DFT results

Compound, Space group, Case, Theory, Result, experimental value
Heusler Co₂HfSn, "Fm3̄m, #225", -, r2SCAN, volume 15.1 Å³ per atom, volume 15.03 Å³/atom (diffraction)
(001)-oriented Rb₃W₂Co₄As₆ surface, "I4/mmm, #139", "alternative slab cut, spin polarization off", r2SCAN, surface energy 0.64 J/m², -
PbSbF₉, "R3̄, #148", -, optB86b-vdW, net moment 0.00 μB per atom, -
KAu₅, "P6/mmm, #191", -, r2SCAN, net moment 0.00 μB per atom, -
CdZn4Cl10, R-3m, -, r²SCAN+rVV10, energy of formation -1.40 eV per atom, -
Sr₃EuRhO₆, "R3̄c, #167", -, r2SCAN, largest atomic moment 6.05 μB; magnetisation 0.00 T; lead of parallel spins over the best other order -3 meV per magnetic atom, -
(010)-oriented HgSO₄ surface, "Pmn2₁, #31", -, r²SCAN+rVV10, semilocal ionisation energy 7.42 eV; semilocal electron affinity 5.33 eV, -
PbI₂, "R3m, #160", hydrogen interstitial defect, "the study of a defect (r²SCAN+rVV10, against HSE06's band edges)", "defect's formation energy in mid-gap, under the growth that favours it 1.10 eV", -